Simulation summary

formula & space group & system & theory & remark & calculated bandgap energy [eV] & measured \\
\hline
Li2Cu3F6 & C2/m & - & GGA-PBE & - & 0.00 & - \\
orthorhombic Y$_{3}$TaO$_{7}$ & #20 & +2% strain applied along the [010] axis & GGA-PBEsol & - & 3.44 & - \\
tetragonal BaSr$_{2}$Sn$_{3}$O$_{9}$ & #123 & (001) plane strained biaxially by -1.5% & HSE06@PBE & - & 3.22 & - \\
trigonal ordered GaSe$_{0.5}$S$_{0.5}$ & #156 & - & HSE06@PBE & - & 1.90 & - \\
bismuth trichloride & - & sheet, in-plane ε$_{xx}$ = ε$_{yy}$ = +2.4% & GGA-PBE & - & 3.31 & - \\
cubic NiFe & #221 & - & DFT-LDA & - & 0.00 & - \\
PbTiO3 & P4mm & +3.6% biaxial strain in the (001) plane & GGA-PBEsol & - & 1.63 & - \\
trigonal Hf$_{3}$W$_{3}$Ti$_{2}$C$_{4}$ & #156 & - & GGA-PBEsol & - & 0.00 & - \\
wurtzite cadmium selenide & #186 & (0001) plane strained biaxially by +0.75% & GGA-PBEsol & - & 0.55 & unstrained CdSe (P63mc): band gap 1.7 eV (300 K) \\
cubic bismuth monoiodide & #225 & - & HSE06 hybrid DFT & - & 0.00 & BiI (C2/m): band gap 0.12 eV (at 316 K, by angle-resolved photoemission, on a single crystal) \\
rhombohedral Ir$_{6}$GeAs & #166 & - & PW91 & - & 0.00 & - \\
orthorhombic ordered RuBr$_{1.5}$I$_{1.5}$ & #38 & - & PBE+D3(BJ) & - & 0.00 & - \\
orthorhombic Ru$_{3}$Ni & #47 & (001) plane strained biaxially by +1% & DFT-LDA & - & 0.00 & - \\
monoclinic InGaPAs & #8 & -0.75% strain applied along the [010] axis & PBE0@PBE & - & 1.76 & - \\
rhombohedral aluminum oxide & #160 & - & PBE0@PBE & - & 6.39 & Al2O3 (phase not stated): band gap 8.7 eV \\
tetragonal yttrium tantalate & #115 & - & GGA-PBEsol & - & 2.41 & YTaO4 (phase not stated): optical gap 5.0 eV (luminescence excitation spectrum) \\
Ga2AlSb3 & I-4m2 & - & optB88-vdW & - & 0.00 & - \\
Sc2GeSiO7 & Cm & +1.6% biaxial strain in the (001) plane, other dimensions held & DFT-LDA & - & 4.21 & - \\
bismuth(III) sulfide & - & sheet & DFT-LDA & - & 0.98 & - \\
Ni5AuZn6 & Pmmm & +2% biaxial strain in the (100) plane & GGA-PBE & - & 0.00 & - \\
monoclinic ScSbSe$_{3}$ & #8 & at a pressure of 1 GPa & DFT-LDA & - & 0.29 & - \\
trigonal TaMoSSe$_{3}$ & #156 & (0001) plane strained biaxially by +2% & r2SCAN+rVV10 & - & 0.00 & - \\
AlGaO3 & R32 & - & PBE0@PBE & - & 6.22 & AlGaO3 (alloy, R-3c): band gap 6.45 eV (film, XPS energy-loss onset) \\
WCrS2Se2 & P3m1 & -3% biaxial strain in the (0001) plane & GGA-PBEsol & - & 0.48 & - \\
YCl3 & P63/m & -2.4% uniaxial strain along [0001] & DFT-LDA & - & 3.67 & - \\
GeO2 & I-4m2 & - & HSEsol & - & 5.50 & GeO2 (rutile, P42/mnm): band gap 4.68 eV (10 K, optical absorption) \\
rhombohedral Sc$_{2}$CO & #166 & at the lattice parameters of In$_{2}$CO & DFT-LDA & - & 0.00 & - \\
cubic Li$_{2}$LaIn & #225 & at the lattice parameters of Li$_{2}$LuIn & DFT-LDA & - & 0.00 & - \\
orthorhombic Zr$_{3}$Ag$_{3}$Hg$_{2}$ & #25 & at a pressure of 8 GPa & GGA-PBEsol & - & 0.00 & - \\
rhombohedral Al2GaInO6 & R3 & -1.5% uniaxial strain parallel to [11-20] & HSE06@PBE & - & 4.52 & - \\
CuFeOSe & P3m1 & - & revPBE & not the ground state & 0.00 & - \\
rhombohedral AlBNAs & #160 & - & DFT-LDA & - & 0.00 & - \\